Simulation summary

ordered In₀.₃₇₅Ga₀.₆₂₅Sb [I-4m2] by r2SCAN → volume 31 Å³ per atom
rock salt LaSb by LDA → volume 33 Å³ per atom; vs experimental value: volume = 34.17 Å³/atom (diffraction)